At the PBEsol level, Mo(i)^{×} in monoclinic ordered MoS0.75Te1.25 in Pm (24-atom supercell, referenced to the pure elements) (remark: doubtful: it includes the strain energy of another functional's geometry) shows an E_form of 3.14 eV.

According to PBEsol, tetragonal In2BiP in P4mm has a D_calc of 7.641 g/cc, a mean NN distance of 2.808 Å, a Bi–neighbour distance averaged over the 4 closest atoms of 3.028 Å and a P–neighbour distance averaged over the 4 closest atoms of 2.734 Å.

At the LDA level, an isolated sheet of Al5InTeSe3S2 (remark: doubtful) shows an E_vac − E_CBM of 4.08 eV.

According to PBE, cubic TaMo in Pm-3m has a cell volume per atom of 16.8 Å^3/atom.

At the PET-OMAD-S (machine-learned potential) level, the (11-20) face of hexagonal LiZnSb in P6_3mc (8.7 Å thick film) shows a surface energy σ of 0.55 J/m².

At the PET-OMat-S+D3(BJ) (machine-learned potential) level, an isolated sheet of rhombohedral LaNbN2Cl2 in R3m (1-layer) shows a formation energy per atom of -1.56 eV/atom.

At the PET-OMat-S (machine-learned potential) level, V(Ge)^{×} (site 1 of 3) in monoclinic ordered Ge1.5Si1.5N4 in Pm (28-atom supercell, referenced to the pure elements) shows an E_form of 8.62 eV.

At the PET-MAD-S 1.6 (machine-learned potential) level, the (010) face of orthorhombic CdP2 in Pna2_1 (11.0 Å thick film) shows a surface energy σ of 0.79 J/m².

According to r2SCAN, an isolated sheet of ordered GaSe0.625Te0.25S0.125 has an E_vac − E_CBM of 3.68 eV.

According to PBEsol, cubic MnSe2 in Pa-3 has a length of lattice vector a of 5.798 Å.

In the lab, BaZr0.5Sn0.5O3 (alloy, Pm-3m) shows a band gap of 4.2 eV (UV-vis diffuse reflectance at room temperature). At the LAK level, tetragonal Ba2ZrSnO6 in I4/m shows a computed widest band gap in the vicinity of the Fermi level of 4.757 eV and a computed E_LUMO − E_HOMO of 4.757 eV.

According to r2SCAN, cubic YSc3Cu4 in Im-3m has a computed electronic band gap of 0.00 eV.